monoclinic lutetium lanthanum scandium silicide LuLa₄Sc₃Si₄ [C2/m], -1% [001] uniaxial strain
functional: WC
density of states within about 0.4 eV of the Fermi level: 1.091 states/eV per atom

tetragonal Li₂SrGa₂ intermetallic [I4/mmm]
functional: DFT-PBEsol
volume: 21.4 Å³ per atom

rhombohedral NbVSiN [R3m]
functional: DFT-PBEsol
density of states within about 0.2 eV of the Fermi level: 0.905 states/eV per atom
mean Fermi velocity: 3.089 10⁵ m/s

Ba3SrBi2 [Immm], +1.5% biaxial strain in the (010) plane, other dimensions held
functional: DFT-PBE
mean distance to the nearest neighbour: 3.674 Å
shortest distance from Ba to its first shell of neighbours: 3.656 Å
longest distance from Ba to its first shell of neighbours: 4.711 Å

cubic perovskite strontium stannate
functional: AM05
mean electron mass: 0.20 electron masses

Ga₂SeTe₂, ultrathin sheet, using the Sc₂SeTe₂ cell parameters
functional: DFT-PBE
lowest optical phonon at the zone centre (negative if imaginary): -119.5 cm⁻¹

Pb2NbTiO6 [P4/mmm], +3.6% biaxial strain in the (110) plane
functional: DFT-PBEsol
remark: doubtful: the k-mesh, or the interpolation on it, may be too coarse
density of states within about 0.2 eV of the Fermi level: 0.244 states/eV per atom

rhombohedral lithium calcium cadmium silicide Li₄CaCdSi₂ [R3̄m]
functional: SevenNet-0 (machine-learned potential)
lowest optical phonon at the zone centre (negative if imaginary): -53.17 cm⁻¹

BiSbSe2Te, sheet
functional: PET-OMat-S (machine-learned potential)
mean in-plane Young's modulus of the sheet: 45.86 N/m

monoclinic barium strontium cobalt oxide Ba₃SrCo₂O₆ [Cc]
functional: PBE+U
net moment: 0.00 μB per atom

CoNi3Ge2Si2 [Pm], -1.5% uniaxial strain along [010]
functional: PET-OMat-S (machine-learned potential)
volume: 12.7 Å³ per atom

HfZrO4 [P-4m2], +0.5% biaxial strain in the (001) plane
functional: SevenNet-0 (machine-learned potential)
remark: without LO-TO splitting
top optical phonon: 620 cm⁻¹

L12 AuCu3 [Pm-3m]
functional: DFT-PBE
lowest optical phonon at the zone centre (negative if imaginary): 113.5 cm⁻¹

monoclinic Ge₈S₃Se₂Te₃ [C2/m]
functional: SevenNet-l3i5 (machine-learned potential)
bulk modulus: 36 GPa

zinc-blende copper(I) chloride
functional: GFN1-xTB (tight binding)
volume: 20.9 Å³ per atom
measured: volume 19.90 Å³/atom (diffraction)

orthorhombic FePt₂Mn intermetallic [Pmmm], -2% [010] uniaxial strain
functional: DFT-PBEsol
calculated band gap: 0.00 eV

monoclinic Li₃Zn₂Bi₂ intermetallic [C2/m]
functional: vdW-DF
calculated band gap: 0.00 eV

trigonal hafnium tantalum vanadium nitride HfTaV₄N₆ [P3m1], (101̄0)-plane biaxial strain: -1.6%
functional: DFT (LDA)
volume: 8.9 Å³ per atom

tetragonal neodymium palladium silicide NdPd₂Si₂ [I4/mmm], (001)-plane biaxial strain: +0.8%
functional: DFT-PBEsol
lattice constant a: 4.170 Å
lattice constant c: 9.959 Å
density: 7.925 g/cm³
mean distance to the nearest neighbour: 2.566 Å
shortest distance from Nd to its first shell of neighbours: 3.177 Å
longest distance from Nd to its first shell of neighbours: 3.247 Å
measured: unstrained NdPd2Si2 (I4/mmm): a = 4.203, c = 9.891 Å (powder, diffraction)

monoclinic Ti₃CN₂ [P2₁/m], (001)-plane biaxial strain: -2%
functional: GFN1-xTB (tight binding)
volume: 9.2 Å³ per atom

cubic zirconium cobalt arsenide ZrCoAs [F4̄3m]
functional: DFT-PBE
elastic constant C44: 76.47 GPa
Poisson's ratio (Hill average): 0.273
longitudinal speed of sound in a polycrystal: 5.882 km/s
transverse speed of sound in a polycrystal: 3.287 km/s
elastic Debye temperature: 427.1 K

trigonal B₂NP [P3m1]
functional: PET-OMat-S (machine-learned potential)
remark: without LO-TO splitting
top optical phonon: 1090 cm⁻¹

trigonal TiSiC₂ [P3m1]
functional: PET-OMat-S (machine-learned potential)
energy of formation: -0.14 eV per atom

orthorhombic vanadium cobalt nickel silicide VCo₂NiSi₂ [Pmc2₁]
functional: DFT-r2SCAN
calculated band gap: 0.00 eV